DFT results

tetragonal K3SiBr7 [P4/mbm] | LDA | calculated E_g 1.7 eV
tetragonal BaGe2As2 [P42mc], strained +4.5% in shear between [001] and [100] | HSE06 | calculated E_g 0.7 eV
InGaV2O8 [P-1] | TASK | calculated E_g 2.5 eV
monoclinic C2H4N2Se2 [P21/c] | PBEsol+D3 | calculated E_g 1.7 eV
rhombohedral Zn3Be2Se2Te3 [R3m] | HSEsol | calculated E_g 2.0 eV
trigonal BeCd3SSe3 [P3m1] | HSE06 | calculated E_g 1.8 eV
KLiCd3O4 [Cm] | GW (G₀W₀@r2SCAN) | calculated E_g 1.9 eV
alpha-germanium telluride | HSE12 | calculated E_g 0.8 eV [measured: optical gap 0.5 eV]
tetragonal Sn2Cr [I4/mcm] | PBEsol+DMFT | calculated E_g 0.0 eV
hexagonal CuNiPdY3Si3 [P-6], -1.2% biaxial strain parallel to (0001) | r²SCAN | calculated E_g 0.0 eV
trigonal ReMoTiSe6 [P3m1] | HSE06 | calculated E_g 0.0 eV
monoclinic TiZrN2 [P2/m] | LDA | calculated E_g 0.0 eV
PtNb2Se6 [C2/m] | rev-vdW-DF2 | calculated E_g 0.0 eV
tetragonal SnZnNa2Se4 [I-42m] | PBEsol | calculated E_g 1.4 eV
Zn4S3Te [Pm] | CAM-B3LYP | calculated E_g 4.6 eV
monoclinic Ti3ZrSi3Ge [Pm], strained +3.6% in shear between [100] and [010] | r²SCAN | calculated E_g 0.0 eV
tetragonal CaIn2F4 [I4/mmm] | HSE06 | calculated E_g 1.8 eV
hexagonal iron(II) sulfide (FeS) [P-6m2], at a pressure of 6 GPa | PBEsol (remark: not the ground state) | calculated E_g 0.0 eV [measured: FeS (P-62c): band gap 0.1 eV (p-type)]
orthorhombic Zn6SSe2Te3 [Aem2] | MS1 | calculated E_g 1.3 eV
monoclinic Au2Na2Rb2SbP [Pm] | HSE06 | calculated E_g 0.9 eV
orthorhombic Cu2BaSi [Pmmn] | WC | calculated E_g 0.0 eV
monoclinic Bi2Ba2O7 [C2/m], -2.4% biaxial strain parallel to (010) | r2SCAN-L | calculated E_g 1.2 eV
monoclinic alumina (Al2O3) [C2/m] | PBEsol | calculated E_g 4.5 eV [measured: Al2O3 (R-3c): band gap 8.8 eV]
orthorhombic TaLiS3 [Pnma] | r²SCAN | calculated E_g 0.5 eV